DFT results

1. 27R-SiC (space group R3m), -3% uniaxial strain along [1-100]: GW (G0W0 from r2SCAN) computed minimum direct band gap 4.091 eV; vs experimental value: unstrained SiC (cubic, F-43m): smallest direct gap = 6.0 eV (300 K)
2. AgIn5Se8 (space group P-42m): hybrid DFT (HSE06) computed minimum direct band gap 1.319 eV; vs experimental value: band gap = 1.1 eV (polycrystal, UV-vis absorption edge)